Simulation summary

PBE predicts that 2-MnP4 [P-1] has a lattice constant a of 5.112 Å, a lattice constant b of 5.836 Å and a lattice constant c of 5.867 Å. When MnP4 (P-1) is measured, a = 5.861, b = 5.104, c = 5.836 Å (diffraction, on the paper's own axes). PBEsol predicts that an As_Si center (next to 2 Co, 2 Ni and 6 Si) in Ni3CoSi8 [Pmmm] (12.5% As-doped) has a lattice constant a of 3.835 Å, a lattice constant b of 5.387 Å, a lattice constant c of 7.706 Å, a mean distance from the doped site to its 10 nearest neighbours of 2.598 Å and a change in volume per atom of 3.628 %.